Calculated properties

According to PBEsol, Bi2S2Te (I4/mmm, #139) has a cell volume per atom of 26.8 Å³ per atom.

At the SevenNet-l3i5 (machine-learned potential) level, Cu2CdGeSeS3 (P1) shows a cell volume per atom of 21.3 Å³ per atom.

At the PBEsol level, Ca2CrNbO6 (C2/m, #12) shows a cell volume per atom of 11.3 Å³ per atom.

According to r2SCAN, W6PtAl (Pm-3, #200) has a cell volume per atom of 15.6 Å³ per atom.

According to PBEsol, Cr2PdTe6 (P-31m, #162) (P = 8 GPa) has a cell volume per atom of 21.7 Å³ per atom.

According to r2SCAN, NaLiBeGeSe4 (I-4) (-1% uniaxial strain along [001]) has a cell volume per atom of 23.0 Å³ per atom.

According to r2SCAN, CdSiO3 (Pnma) has a cell volume per atom of 9.2 Å³ per atom. In experiments on CdSiO3 (P21/c), the volume is 12.62 Å³/atom (293 K, diffraction).

At the BLYP level, Rh4CuAl5 (P4/mmm, #123) ((001) in-plane biaxial strain of +1.2%) shows a cell volume per atom of 14.2 Å³ per atom.